{"formula": "ZnPbSe2", "sg": "#31", "xc": "DFT (PBEsol)", "static k value": 16.5}
{"formula": "rutile germania", "sg": "#136", "case": "strained +3.6% in shear between [001] and [100]", "experiment": "unstrained GeO2 (P42/mnm): static permittivity 14.5 (single crystal, in the basal plane, infrared reflectance)", "xc": "SOGGA", "static k value": 14.0}
{"formula": "KInC2O6", "sg": "R-3", "case": "+0.8% biaxial strain in the (0001) plane", "xc": "DFT (PBEsol)", "static k value": 7.3}
{"formula": "LaYGeMoO8", "sg": "#82", "xc": "r2SCAN+D3(BJ)", "static k value": 15.6}
{"formula": "RbNaLiH3", "sg": "Imm2", "xc": "DFT (r2SCAN)", "static k value": 31.0}
{"formula": "LiNbO3-type lithium tantalate", "case": "(10-10) biaxial strain, ε = -0.8%", "experiment": "unstrained LiTaO3 (R3c): static permittivity 43 (298 K)", "xc": "DFT (PBEsol)", "static k value": 40.1}
{"formula": "MoInO4F", "sg": "#12", "case": "uniaxially strained by +3% along [001]", "xc": "DFT (r2SCAN)", "static k value": 5.9}
{"formula": "LiGaSn2O6", "sg": "R3", "xc": "DFT (r2SCAN)", "static k value": 12.2}